Simulation summary

HSE12 run on TaRuNiCu [Pmmm] finished: calculated energy gap = 0.00 eV
vdW-DF3-opt1 run on Ca₄TaNbN₆ [C2] finished: calculated energy gap = 1.10 eV
DFT (r2SCAN) run on Au₂ZnSiS₄ [Pmn2₁] finished: calculated energy gap = 1.82 eV
hybrid DFT (HSE06) run on YMnFeGe₂ [I-4m2] finished: calculated energy gap = 0.00 eV
DFT (r2SCAN) run on ordered In₀.₆Al₀.₄P [I-4m2] finished: calculated energy gap = 1.66 eV [expt.: In0.6Al0.4P (alloy, P63mc): band gap 2.23 eV (nanostructure, 300 K, photoluminescence)]
HISS run on MoP2 [C2/m], +3% biaxial strain in the (001) plane, other dimensions held finished: calculated energy gap = 0.00 eV [expt.: unstrained MoP2 (orthorhombic Cmc21): band gap 0 eV (metallic, no gap)]
DFT (r2SCAN) run on Zn₃TiRh₄ [P4/mmm], cell parameters taken from Al₃TiRh₄ finished: calculated energy gap = 0.00 eV
DFT (r2SCAN) run on lithium thioantimonate [P-43m], (001)-plane biaxial strain: +1%, cell clamped out of plane finished: calculated energy gap = 1.63 eV
hybrid DFT (HSE06) run on Li₃AgIn₂Cl₆ [C2] finished: calculated energy gap = 3.62 eV
QSGW run on InAlP2 [P3m1], -2.25% uniaxial strain along [0001], other dimensions held finished: calculated energy gap = 2.52 eV [expt.: In0.5Al0.5P (zincblende random alloy, F-43m): smallest direct gap 2.6 eV (film, low-temperature optical absorption)]
DFT (r2SCAN) run on NbSiAs [P4/nmm] finished: calculated energy gap = 0.00 eV [expt.: band gap 0 eV (a metal, no gap)]
MS0 run on Nb₃IrRu₂ [P4/mmm] finished: calculated energy gap = 0.00 eV